YScN2 (P3m1), (0001) plane strained biaxially by +2%, remaining dimensions unchanged | PET-MAD-S 1.6 (machine-learned potential) | strain energy E_s: 12.80 meV per atom | average in-plane stress (tensile positive): 7.573 GPa
ordered Sn0.25Si0.75C (P3m1), (0001) plane strained biaxially by +3%, remaining dimensions unchanged | GFN1-xTB (tight binding) | strain energy E_s: 31.94 meV per atom | average in-plane stress (tensile positive): 13.51 GPa
ordered Mg0.5Zn0.5HF (Cmmm) | PBE | electron effective mass m*: 0.44 m0
Cu2CdSiSe4 (I-4) | PBEsol | cell parameter a: 5.608 Å | lattice parameter c: 11.24 Å | density: 5.480 g/cm³ | nearest-neighbor distance averaged over all atoms: 2.379 Å
CuAlO2 (I-42d), +1.6% biaxial strain in the (001) plane | SevenNet-0 (machine-learned potential) | strain energy E_s: 2.560 meV per atom | average in-plane stress (tensile positive): 2.222 GPa
CdSiCSe (P3m1) | PBEsol | density: 4.913 g/cm³ | nearest-neighbor distance averaged over all atoms: 2.051 Å | cell parameter a: 3.735 Å | lattice parameter c: 6.477 Å | average Se-site bond length (3 nearest neighbors): 2.512 Å
Na2La2Ti3O10 (I4/mmm) | PBEsol | enthalpy of formation: -3.1 eV atom⁻¹
MnSi (F-43m) | PBE+D2 (remark: doubtful: it includes the strain energy of another functional's geometry) | enthalpy of formation: 0.8 eV atom⁻¹; vs measured: MnSi (P213): formation enthalpy -60.7 kJ/mol (298 K)
NaMnAsO4 (Pnma) | HSEsol (remark: not the ground state) | largest single-site spin moment (m_max): 4.219 μ_B
SnSi7C5Ge3 (Pm) | PET-OMat-S (machine-learned potential) | lowest ω_opt(Γ) (< 0 if imaginary): 46.20 1/cm
TiO2(B) (C2/m) | PBEsol (remark: doubtful) | direction-averaged hole mass m_h (harmonic mean): 4.000 m0; vs measured: TiO2 (anatase, I41/amd): hole mass 0.8 m_e (298 K)
SnGeO2 (Pmn21) | r2SCAN+rVV10 (remark: doubtful: it includes the strain energy of another functional's geometry) | enthalpy of formation: -1.3 eV atom⁻¹
YZnTlC2 (P-4m2) | PBE | enthalpy of formation: 0.8 eV atom⁻¹
bcc Mo | revPBE | density of states within about 0.2 eV of the Fermi energy: 0.625 states/eV per atom | avg. Fermi velocity v_F: 7.831 10⁵ m/s
Al8C3Si3 (C2/m) | PBE+D3 | theoretical VBM–CBM gap: 0.0 eV
NaLaSbI (P4/mmm) | PET-OMat-S (machine-learned potential) | bulk elastic modulus: 35 GPa
half-Heusler TiNiSi | PBE | bulk elastic modulus: 162 GPa
Bi3SbTe6 (Pm), (001) in-plane biaxial strain of -1.5% | GFN1-xTB (tight binding) | strain energy E_s: 2.602 meV per atom | average in-plane stress (tensile positive): -0.933 GPa
Au7Cu3 (C2) | PBE+D3(BJ) (remark: doubtful: it includes the strain energy of another functional's geometry) | enthalpy of formation: 0.0 eV atom⁻¹
RhPb2 (I4/mcm) | PBEsol | volume per atom: 22 Å^3/atom; vs measured: volume 21.64 Å³/atom (diffraction)
K8SeO3 (Pm-3m) | PBE | volume per atom: 27 Å^3/atom
Nb2SSe3 (P-6m2), +1% biaxial strain in the (0001) plane | RPBE (remark: doubtful) | density of states within about 0.4 eV of the Fermi energy: 0.714 states/eV per atom
AgCuAl2S4 (I-4) | PBEsol | lowest ω_opt(Γ) (< 0 if imaginary): 54.16 1/cm
PbSn4S5 (I4/mmm) | PET-OMAD-S (machine-learned potential) | elastic stiffness constant C44: 11.15 GPa | ν_H: 0.316 | longitudinal wave velocity of the polycrystalline aggregate: 4.001 km s⁻¹ | polycrystalline transverse sound velocity: 2.075 km s⁻¹ | θ_D from elastic constants: 239.6 K